Calculated properties

anti-CdCl2-type Y₂C / r²SCAN+rVV10 / density of states within about 0.2 eV of the Fermi level 0.754 states/eV per atom / mean Fermi velocity 2.260 10⁵ m/s
Cu3Au-type HfIr₃ / DFT (PBE) / volume 15.6 Å³/atom; vs expt.: volume = 15.23 Å³/atom (diffraction)
body-centered cubic Li, b.c.c. input cell / DFT (PBE) / density of states within about 0.4 eV of the Fermi level 0.482 states/eV per atom / Drude plasma energy (mean over directions) 6.712 eV / resistivity times mean free path, ρλ (mean over directions) 9.453 10⁻¹⁶ Ω m²; vs expt.: plasma energy = 6.4 eV (by fitting optical data)
2H-SiC (P6₃mc, no. 186), (0001) biaxial strain, ε = +1% / PBEsol+D3(BJ) / energy relative to the unstrained cell 3.859 meV/atom / mean in-plane stress, positive in tension 5.893 GPa
rhombohedral Ti₂NbB₆ (R-3m, no. 166) / PET-OMAD-S (machine-learned potential) / energy of formation -1.03 eV/atom
orthorhombic TiTaGe₂ (Pmmm, no. 47) / DFT (r2SCAN) / density of states within about 0.2 eV of the Fermi level 0.695 states/eV per atom / mean Fermi velocity 4.089 10⁵ m/s / Drude plasma energy (mean over directions) 5.559 eV / resistivity times mean free path, ρλ (mean over directions) 9.525 10⁻¹⁶ Ω m²
trigonal Pd₂AuSbSn (P3m1, no. 156) / PET-MAD-S 1.6 (machine-learned potential) / lowest optical phonon at the zone centre (negative if imaginary) 40.44 cm⁻¹
antifluorite Li₂S, external pressure of 5 GPa / DFT (PBEsol) / lattice constant a 5.473 Å / density 1.861 g/cm³ / mean distance to the nearest neighbour 2.370 Å / shortest distance from Li to its first shell of neighbours 2.370 Å / longest distance from Li to its first shell of neighbours 2.370 Å / change in volume -9.368 %; vs expt.: Li2S (Fm-3m) at ambient pressure: density = 1.64 g/cm³; Li2S (antifluorite, Fm-3m) at ambient pressure: a = 5.708 Å
cubic HfRh₃ (Pm-3m, no. 221) / PBE+SOC / density of states within about 0.2 eV of the Fermi level 0.908 states/eV per atom / mean Fermi velocity 4.134 10⁵ m/s
PtSn2 (Fm-3m), on the lattice of PtAl2 / DFT (PBEsol) / mean distance to the nearest neighbour 2.553 Å / mean distance from the Sn site to its 4 nearest neighbours 2.553 Å
β-brass (CuZn) (Pm-3m), +2% biaxial strain in the (111) plane / DFT (PBE) / density of states within about 0.2 eV of the Fermi level 0.247 states/eV per atom / mean Fermi velocity 12.93 10⁵ m/s
Li3AgBr4 (Pm-3m) / DFT (PBE) (remark: doubtful: it includes the strain energy of another functional's geometry) / energy of mixing from AgBr and LiBr in the Fm-3m structure 14.71 meV/atom
TiRh3 (Pm-3m) / DFT (PBE) / theoretical band gap 0.00 eV; vs expt.: band gap = 0 eV (a metal, no gap)
MgO (Fm-3m), -1% biaxial strain in the (110) plane / GW (G0W0 from PBEsol) / theoretical smallest direct gap 7.362 eV; vs expt.: unstrained MgO (Fm-3m): band gap = 7.77 eV (reflectance)
rhombohedral GaBAsSb (R3m, no. 160), (0001) biaxial strain, ε = +1.6% / DFT (r2SCAN) / theoretical band gap 0.86 eV
L12 ScAl3 (Pm-3m) / DFT (PBE) / volume 17.3 Å³/atom
wurtzite ZnO (P6₃mc, no. 186), (0001) biaxial strain, ε = -2.4% / HSE06@PBE / theoretical smallest direct gap 2.557 eV; vs expt.: unstrained ZnO (P63mc): band gap = 3.25 eV
zinc-blende InP (F-43m) / DFT (PBEsol) / elastic constant C44 42.71 GPa / Poisson's ratio (Hill average) 0.293 / Vickers hardness (empirical estimate) 4.838 GPa / longitudinal speed of sound in a polycrystal 4.792 km/s / transverse speed of sound in a polycrystal 2.594 km/s / elastic Debye temperature 293.1 K; vs expt.: C44 = 44.2 GPa (zinc blende, 300 K), Poisson's ratio = 0.37 (zincblende, single crystal, 300 K, stress and strain within (111) plane, derived from measured elastic constants, ultrasound velocity), microindentation hardness = 540 kgf/mm², longitudinal speed of sound = 5.16 km/s, transverse speed of sound = 3.08 km/s, Debye temperature = 321 K (zincblende, 300 K)
Li2CaSiO4 (I-42m) / DFT (PBEsol) / volume 10.2 Å³/atom; vs expt.: volume = 10.33 Å³/atom (diffraction)
trigonal YInN₂ (P3m1, no. 156) / DFT (PBE) (remark: doubtful: it includes the strain energy of another functional's geometry) / energy of formation -0.69 eV/atom
tetragonal AgAu (P4/mmm, no. 123) / WC / theoretical band gap 0.00 eV
2H-SnS2 (P-3m1), -0.5% biaxial strain in the (0001) plane / DFT-LDA / energy relative to the unstrained cell 0.554 meV/atom / mean in-plane stress, positive in tension -0.777 GPa
rhombohedral Al₄C₃ (R-3m, no. 166), external pressure of 4 GPa / DFT-LDA / volume 10.8 Å³/atom; vs expt.: Al4C3 (R-3m) at ambient pressure: volume = 11.42 Å³/atom (diffraction)
wurtzite InN, (0001) biaxial strain, ε = +1.5% / PET-MAD-S 1.6+D3(BJ) (machine-learned potential) / volume 15.7 Å³/atom; vs expt.: unstrained InN (P63mc): volume = 15.39 Å³/atom (diffraction)
Ru2GeTa (P4/mmm) / DFT (PBEsol) (remark: doubtful: the cell is unstable against strain in DFT) / elastic constant C11 79.40 GPa / elastic constant C12 268.9 GPa / elastic constant C13 286.4 GPa / elastic constant C33 257.0 GPa / elastic constant C44 71.60 GPa
V (Im-3m), -0.5% biaxial strain in the (001) plane / DFT (PBE) / volume 13.4 Å³/atom; vs expt.: unstrained V (Im-3m): volume = 13.72 Å³/atom (diffraction)
hawleyite (CdS), external pressure of 2 GPa / GW (G0W0 from PBE) / theoretical band gap 2.02 eV; vs expt.: CdS (zincblende, F-43m) at ambient pressure: band gap = 2.4 eV (300 K, direct)
antifluorite Na₂Se, external pressure of 2 GPa / HSE06@PBE / theoretical band gap 3.18 eV
TaSiC2 (R3m) / DFT (PBEsol) / resistivity times mean free path, ρλ (mean over directions) 14.77 10⁻¹⁶ Ω m² / resistivity times mean free path, ρλ (in the basal plane) 16.20 10⁻¹⁶ Ω m² / resistivity times mean free path, ρλ (along c) 12.54 10⁻¹⁶ Ω m² / Poisson's ratio (Hill average) 0.307 / longitudinal speed of sound in a polycrystal 6.464 km/s / transverse speed of sound in a polycrystal 3.410 km/s
zinc-blende AlAs, +1% [001] uniaxial strain, lateral dimensions fixed / GFN1-xTB (tight binding) / energy relative to the unstrained cell 0.573 meV/atom / uniaxial stress, positive in tension 0.887 GPa
hexagonal YTe (P-6m2, no. 187) / PET-OMat-S (machine-learned potential) / volume 29.6 Å³/atom; vs expt.: YTe (Fm-3m): volume = 28.57 Å³/atom (diffraction)
scheelite-type SrMoO₄ / HSE06@PBE / theoretical band gap 5.57 eV